{"compound": "BaGa2O4", "space_group": "C2", "method": "r²SCAN", "electron effective mass at 22° from the a axis [m₀]": 0.39, "electron mass 7° off the [101] direction [m₀]": 0.41, "b-axis electron effective mass [m₀]": 0.46}
{"compound": "manganese selenogallate", "space_group": "P-42m", "method": "r2SCAN+rVV10", "largest spin magnetic moment in an atom-centered sphere [μB]": 4.24, "experiment": "MnGa2Se4 (I-4): ordered moment = 4.8 μB (for Mn, neutron powder diffraction at 4.2 and 3 K)"}
{"compound": "Al3PdZr2", "space_group": "R-3m", "method": "r²SCAN", "formation enthalpy [eV atom⁻¹]": -0.75}
{"compound": "Pu2Pt3Si5", "space_group": "Ibam", "method": "r²SCAN", "abs(m_spin) on Pu (SOC) [μB]": 4.67}
{"compound": "Sm2Te5", "space_group": "Cmcm", "method": "r2SCAN+rVV10", "5d-projected electron count per Sm site in the occupied bands": 2.1, "5s-projected electron count per Te site in the occupied bands": 1.8, "mean energy of the filled tellurium 5s states measured from the Fermi level [eV]": -11.33, "5p-projected electron count per Te site in the occupied bands": 4.3, "mean energy of the filled tellurium 5p states measured from the Fermi level [eV]": -2.96}
{"compound": "Ag2BaCl8", "space_group": "I422", "method": "r2SCAN+rVV10 shifted to the HSE06 gap", "refractive index at 589 nm (E ⊥ c)": 2.44, "refractive index along the c axis at 589 nm": 3.27}
{"compound": "TbPrH2Cl4", "space_group": "P-6m2", "method": "HSE06", "remark": "4f levels left out", "calculated minimum direct band gap [eV]": 5.09}
{"compound": "Sn2GeAsP2", "space_group": "Fmm2", "method": "r²SCAN", "C44 [GPa]": 23.5, "C55 [GPa]": 20.4, "C66 [GPa]": 63.4}
{"compound": "C2H6NaO3PSe", "space_group": "P2_1/c", "method": "r2SCAN+rVV10", "electron effective mass at 7° from the normal to the bc plane [m₀]": 1.9, "b-axis electron effective mass [m₀]": 2.3, "electron m* at 7° relative to the c axis [m₀]": 3.1}
{"compound": "C21H16O", "space_group": "P-1", "method": "r2SCAN+rVV10", "E_hull [meV per atom]": 170, "cohesive energy of the solid [eV atom⁻¹]": 5.35, "mass per unit volume [g/cc]": 1.34}
{"compound": "R-phase bismuth iron oxide", "method": "r2SCAN+U", "avg. Bader vol. (Bi) [Å³]": 17.8, "avg. Bader vol. (Fe) [Å³]": 7.7, "avg. Bader vol. (O) [Å³]": 12.4}
{"compound": "In3Sr2", "space_group": "Fdd2", "method": "r²SCAN", "C44 [GPa]": 23.8, "C55 [GPa]": 21.9, "C66 [GPa]": 32.4}
{"compound": "Al5Ti3", "space_group": "I4/mmm", "method": "r²SCAN", "volume-normalised absorption cross-section of a small spherical particle in water over 400–700 nm [μm²/μm³]": 14, "volume-normalised absorption cross-section of a small spherical particle in water over 700–1350 nm [μm²/μm³]": 4.1}
{"compound": "Rh6WMg5", "space_group": "Immm", "method": "r²SCAN", "interband contribution to ε_2 at 0.5 eV": 72, "interband contribution to ε_2 at 0.75 eV": 35, "interband contribution to ε_2 at 1 eV": 33, "interband contribution to ε_2 at 1.25 eV": 30, "interband contribution to ε_2 at 1.5 eV": 24, "interband contribution to ε_2 at 2 eV": 24}
{"compound": "Al5Ir2", "space_group": "P6_3/mmc", "method": "r²SCAN", "electronic density of states at the Fermi level N(E_F) [per eV per atom]": 0.083}
{"compound": "Bi4Ni", "space_group": "P4/nbm", "method": "r2SCAN+rVV10", "volume-normalised absorption cross-section of a small spherical particle in water over 400–700 nm [μm²/μm³]": 10, "volume-normalised absorption cross-section of a small spherical particle in water over 700–1350 nm [μm²/μm³]": 3.0}
{"compound": "Ta3Cr8Al", "space_group": "P3m1", "method": "r²SCAN", "maximum ρλ over the transport axes [×10⁻¹⁶ Ω m²]": 22.9}
{"compound": "Al4Co2HfSc", "space_group": "Amm2", "method": "r²SCAN", "DOS at E_F with SOC [per eV per atom]": 0.60, "binding energy per atom relative to free atoms (SOC included) [eV atom⁻¹]": 4.72}
{"compound": "CoFe4B2P", "space_group": "I4/mcm", "method": "r²SCAN", "Fe 3d partial density of states at the Fermi level per eV per Fe atom": 1.02, "Co 3d partial density of states at the Fermi level per eV per Co atom": 1.37, "B 2p partial density of states at the Fermi level per eV per B atom": 0.18, "P 3p partial density of states at the Fermi level per eV per P atom": 0.17}
{"compound": "Ca6AsP2N", "space_group": "P21/c", "method": "r2SCAN shifted to the HSE06 gap", "calculated absorption threshold measured from the band-gap energy [eV]": 0.19, "threshold energy for direct absorption of 10 per micrometer [eV]": 2.41, "589 nm absorption coefficient due to k-conserving transitions [per μm]": 1.3, "ideal PCE at 0.5 μm absorber thickness (direct transitions only) [%]": 20.6}
{"compound": "Al5InBa5", "space_group": "P-6m2", "method": "r²SCAN", "3p-projected electron count per Al site in the occupied bands": 2.6, "mean energy of the filled aluminum 3p states measured from the Fermi level [eV]": -2.19}
{"compound": "strontium orthoborate", "space_group": "C2/m", "method": "r²SCAN", "n-type DOS effective mass [m₀]": 0.60, "300 K effective density of conduction-band states N_C [cm^-3]": 1.2e+19, "energy offset of the second conduction band from the first [eV]": 1.39, "effective mass of a hole (m*_h) [m₀]": 1.8, "density-of-states mass m_d* for holes [m₀]": 2.6, "VB effective density of states at 300 K [cm^-3]": 1e+20}
{"compound": "SnKP", "space_group": "R3m", "method": "HSE06", "calculated minimum direct band gap [eV]": 1.56, "calculated energy gap including spin-orbit interaction [eV]": 1.41, "calculated spin-orbit-corrected direct band-gap energy [eV]": 1.55}
{"compound": "Mg2Na3H7", "space_group": "I4/mmm", "method": "r²SCAN", "calculated electronic band gap [eV]": 3.80}